Calculated properties

LDA gives a neutral Si antisite on the Mo site (SiMo) (6-fold site) in Mo10Si5P in C2, monoclinic (32-atom cell, from the pure elements) (remark: doubtful: it includes the strain energy of another functional's geometry) a defect formation enthalpy ΔH_f of 0.7 eV.
r2SCAN gives Te at the Sb position (TeSb) in half-Heusler ThRhSb (1 in 8) a lattice parameter a of 6.704 Å, a mean distance between the dopant and its 4 nearest neighbours of 2.949 Å and an atomic volume change ΔΩ/Ω_0 of 0.012 %.
PBEsol predicts that the (1 1 0) facet of FeNi2 in I4/mmm, tetragonal (3.5 Å film) has an electron work function of 4.8 eV.
vdW-DF-C09 gives Hf substituting for W in WO3 in Pbcn (1 in 8) (remark: doubtful: the moment doesn't fit the electron count, so bands are partly filled on this k-mesh) a net spin magnetisation per cell of 1.332 μB and a largest on-site spin moment of 0.100 μB.
PBEsol gives HfRhPtAl in I-4m2, tetragonal an electronic density of states near the Fermi level (within about 0.4 eV) of 0.329 states/eV per atom.
PET-OMat-S (machine-learned potential) predicts that Co5RuNi6Cu3 in P31m, trigonal has a G_Hill of 84.84 GPa, a Hill-averaged Young's modulus of 218.6 GPa, a maximum zone-centre vibrational frequency of the computational cell of 281.5 cm-1, an E_mix (ref. Co2Ni2Cu and Ru2Ni2Cu, both P-3m1) of 23.82 meV atom⁻¹, a ν_VRH of 0.288 and a polycrystalline longitudinal elastic wave velocity v_l of 5.537 km s⁻¹.
HSE06 predicts that the (10-10) surface of Mg3Ir2CuIn3 in P-62m (13.2 Å film) has an electron work function of 4.1 eV.
Experiment gives Hg3AsS4Br (P63mc) an optical gap of 2.43 eV (taken as an indirect gap, at room temperature, from a Tauc plot of absorption, on a single crystal). HSE06 gives Hg3AsS4Br in P63mc a theoretical widest band gap in the vicinity of the Fermi level of 2.421 eV and a theoretical energy gap between occupied and unoccupied states of 2.421 eV.